{"compound": "B1 sodium chloride", "method": "r²SCAN-L", "lattice parameter a [Å]": 5.570, "experiment": "a = 5.628 Å (fcc)"}
{"compound": "hexagonal niobium diboride", "method": "AM05", "lattice parameter a [Å]": 3.096, "unit-cell edge length c [Å]": 3.274, "experiment": "a = 3.111 Å (hexagonal)"}
{"compound": "YCu2", "space_group": "Imma", "method": "r²SCAN+rVV10", "formation enthalpy [eV atom⁻¹]": -0.24}
{"compound": "CsHoZnTe3", "space_group": "Cmcm", "method": "B3LYP", "lattice parameter a [Å]": 4.513, "b-axis length [Å]": 17.586, "unit-cell edge length c [Å]": 11.913, "experiment": "a = 4.376, b = 16.721, c = 11.582 Å (153 K, X-ray diffraction, on the paper's own axes)"}
{"compound": "Ba3Er2P4S16", "space_group": "Pbcn, orthorhombic", "method": "AM05", "mean atomic volume [Å3/atom]": 24.7, "experiment": "volume 24.56 Å³/atom (293 K, diffraction)"}
{"compound": "lithium fluoride (LiF)", "space_group": "Fm-3m, cubic", "method": "r²SCAN", "cohesive energy E_coh [eV atom⁻¹]": 4.39, "experiment": "cohesive energy 4.45 eV per atom (from formation heats)"}
{"compound": "alpha-cadmium phosphide", "space_group": "P4_2/nmc, tetragonal", "method": "r²SCAN+D3", "formation enthalpy [eV atom⁻¹]": -0.13, "experiment": "formation enthalpy -27.4 kcal/mol, or -0.238 eV/atom (298 K)"}
{"compound": "yellow indium(I) chloride", "method": "HSE06+D3", "formation enthalpy [eV atom⁻¹]": -0.90, "experiment": "formation enthalpy -44.5 kcal/mol (298 K)"}
{"compound": "FLiBe (Li2BeF4)", "space_group": "R-3, rhombohedral", "method": "HSE06+D3", "computed minimum direct band gap [eV]": 10.13}
{"compound": "B3 aluminum antimonide", "method": "AM05", "lattice parameter a [Å]": 6.172, "experiment": "a = 6.14 Å (cubic)"}
{"compound": "aluminum chloride (AlCl3)", "space_group": "C2/m, monoclinic", "method": "PBE+D3", "computed minimum direct band gap [eV]": 5.21}
{"compound": "Nd3Ga3Ge2O10S3", "space_group": "P-62c, hexagonal", "method": "r²SCAN0", "lattice parameter a [Å]": 10.008, "unit-cell edge length c [Å]": 7.337, "experiment": "a = 10.016, c = 7.337 Å (hexagonal, single crystal)"}
{"compound": "FeB-type manganese monoboride", "space_group": "Pnma, orthorhombic", "method": "r²SCAN", "Mn spin moment [μB]": 2.15}
{"compound": "tetraindium triselenide (In4Se3)", "space_group": "Pnnm, orthorhombic", "method": "LDA", "lattice parameter a [Å]": 12.104, "b-axis length [Å]": 14.751, "unit-cell edge length c [Å]": 4.082, "experiment": "a = 12.308 Å (single crystal, single-crystal X-ray diffraction, on the paper's own axes)"}
{"compound": "corundum-type Mg4Nb2O9", "method": "revPBE", "static k value": 15.5, "experiment": "static permittivity 11 (ceramic, microwave frequency)"}
{"compound": "spinel manganese thiochromite", "space_group": "Fd-3m, cubic", "method": "HSE06", "mean atomic volume [Å3/atom]": 18.7, "experiment": "volume 18.45 Å³/atom (diffraction)"}
{"compound": "B2 cesium chloride", "method": "B3LYP", "electronic part of the relative permittivity (εel)": 2.53, "experiment": "electronic permittivity 2.67 (low temperature)"}
{"compound": "Mn2Mo3O8", "space_group": "P63mc", "method": "AM05", "mean atomic volume [Å3/atom]": 11.2, "experiment": "volume 11.50 Å³/atom (diffraction)"}
{"compound": "GdScS3", "space_group": "Pnma, orthorhombic", "system": "based on the r2SCAN crystal structure", "method": "r²SCAN with its own U and V", "Gd spin moment [μB]": 6.97}
{"compound": "Heusler Cu2MnIn", "method": "PBE+D3", "formation enthalpy [eV atom⁻¹]": 0.10}
{"compound": "NbMn2", "space_group": "P63/mmc", "method": "PBE", "lattice parameter a [Å]": 4.814, "unit-cell edge length c [Å]": 7.923, "experiment": "a = 4.87, c = 7.96 Å (MgZn2 type (C14))"}
{"compound": "CsSc(SeO3)2", "space_group": "Pnma", "method": "PBE0", "mean atomic volume [Å3/atom]": 17.9, "experiment": "volume 17.12 Å³/atom (298 K, diffraction)"}
{"compound": "thorium oxytelluride (ThOTe)", "space_group": "P4/nmm, tetragonal", "method": "PBE", "mean atomic volume [Å3/atom]": 22.0, "experiment": "volume 21.27 Å³/atom (100 K, diffraction)"}
{"compound": "indium(I) iodide (InI)", "space_group": "Cmcm, orthorhombic", "method": "RPBE", "remark": "it relaxed far from the starting structure", "mean atomic volume [Å3/atom]": 58.6, "experiment": "volume 37.35 Å³/atom (diffraction)"}